* rhombohedral ordered In0.5Ga0.5Se (space group R3m), two-dimensional structure, N = 4 layers: PBE0@PBE computed minimum direct band gap 1.875 eV
* monoclinic WMoTeSSe2 (space group Pm): revTPSS (remark: doubtful: it includes the strain energy of another functional's geometry) E_form -0.57 eV/atom
* monoclinic SnGe3Si8 (space group Cm): PET-OMat-S (machine-learned potential) E_form 0.06 eV/atom
* rhombohedral AgSnSe2 (space group R-3m), lead replacing tin (Pb_Sn), 25% Pb doping: GGA-PBE near-Fermi-level density of states (DOS, window half-width ≈ 0.4 eV) 0.329 states/eV per atom
* monoclinic FeCoSi2(100) surface (space group P2_1), thickness t = 4.4 Å: GGA-PBEsol maximum spin magnetic moment on a single atom 1.738 μB
* FeB-type HfSi (space group Pnma): GGA-PBEsol E_form -0.90 eV/atom; vs experiment: formation enthalpy = -34 kcal/mol (298 K, listed as formation energy)
* tetragonal CoCu2(001) surface (space group I4/mmm), thickness t = 11.2 Å: GGA-PBE specific surface energy 1.51 J m⁻²
* cubic C(110) surface (space group Fd-3m), H-capped slab of thickness 6.3 Å: PBE+D3(BJ) electron affinity (EA) 1.05 eV
* monoclinic LiAlSiGeO6 (space group C2): GGA-PBE E_form -2.43 eV/atom
* trigonal Si3Ge2Sn (space group P3m1): GGA-PBEsol C33 155.0 GPa, C44 42.33 GPa, polycrystalline Poisson's ratio ν (Hill average) 0.232, empirically predicted hardness HV 7.202 GPa, longitudinal wave speed cL in a polycrystal 5.733 km/s, S-wave velocity of the polycrystalline material 3.388 km/s
* GeO (space group P4/nmm), neutral O vacancy, 32-atom cell: r2SCAN+rVV10 mean outward NN displacement Δr around the defect -0.069 Å, maximum atomic displacement in the host lattice 0.072 Å
* monoclinic TiSiN2O (space group Cm): SevenNet-0+D3(BJ) (machine-learned potential) volume 13.1 Å³/atom
* chalcopyrite CuGaSe2(110) surface, thickness t = 8.0 Å: HSEsol VBM depth below vacuum 5.96 eV
* monoclinic Zr4Nb2SiCN4 (space group Cm): GGA-PBEsol (remark: doubtful: the cell and its end members may not have kept one structure) energy of mixing ΔE_mix (reference states: Zr2NbCN2 and Zr2NbSiN2, both in space group Cm) 48.07 meV atom⁻¹
* rhombohedral PbSnSeTe(11-20) surface (space group R3m), thickness t = 4.5 Å: PBE0@PBE computed minimum direct band gap 2.369 eV
* MoSeTe (space group P63mc), sheet, 4 layers: LDA (remark: doubtful) work function Φ 5.52 eV
* monoclinic NiPS3 (space group C2/m): LDA maximum spin magnetic moment on a single atom 0.953 μB; vs experiment: ordered moment = 1.05 μB (monoclinic layered honeycomb, for Ni, quoted from earlier experiment)
* hexagonal Ti2PBr(11-20) surface (space group P-6m2), thickness t = 8.4 Å: GGA-PBE specific surface energy 1.11 J m⁻²
* rhombohedral AgGaNBr(11-20) surface (space group R3m), thickness t = 8.3 Å: GGA-PBEsol VBM depth below vacuum 6.22 eV
* orthorhombic Hf2ZrTi2N5(010) surface (space group Imm2), thickness t = 4.4 Å: LDA computed band gap Eg 0.00 eV
* CdZnCl4 (space group C2/m), sheet, 1 layer: PBEsol+D3(BJ) VBM depth below vacuum 7.68 eV
* Hf2N2S (space group P63/mmc), P substituting for S, 1 in 6: SevenNet-l3i5 (machine-learned potential) substitutional energy 1.46 eV
* orthorhombic LiGaS2 (space group Pmn2_1): HSE06@PBE computed minimum direct band gap 2.637 eV; vs experiment: LiGaS2 (Pna21): band gap = 4.15 eV
* tetragonal LaPdGa3 (space group I-4m2): LDA volume 18.7 Å³/atom
* trigonal ordered MgS0.75Te0.25 (space group P3m1): PBE+D3(BJ) computed maximum gap around the Fermi energy 1.282 eV, computed energy separation between the highest filled and lowest empty states 1.282 eV
* NbWTe4, sheet: GGA-PBEsol (remark: doubtful) near-Fermi-level density of states (DOS, window half-width ≈ 0.4 eV) 0.566 states/eV per atom
* LiNbF3 (space group R-3c): GGA-PBEsol E_form -2.06 eV/atom
* hexagonal Zr3MoN4(11-20) surface (space group P-6m2), thickness t = 7.8 Å: GGA-PBE specific surface energy 1.75 J m⁻²
* orthorhombic AgAuTe(100) surface (space group Cmcm), thickness t = 4.4 Å: PBEsol+D3(BJ) VBM depth below vacuum 5.25 eV
* rhombohedral GeP3(10-11) surface (space group R-3m), thickness t = 5.1 Å: GGA-PBEsol ⟨dNN⟩ 2.268 Å, slab thickness d between the centres of the outermost atoms 2.826 Å, minimum nearest-neighbour distance 2.206 Å
* B19 MoPt(100) surface, thickness t = 4.5 Å: GGA-PBE work function Φ 5.00 eV
* permingeatite (Cu3SbSe4): r²SCAN a-axis length 5.661 Å, c-axis length 11.30 Å; vs experiment: a = 5.658, c = 11.258 Å (polycrystal, XRD)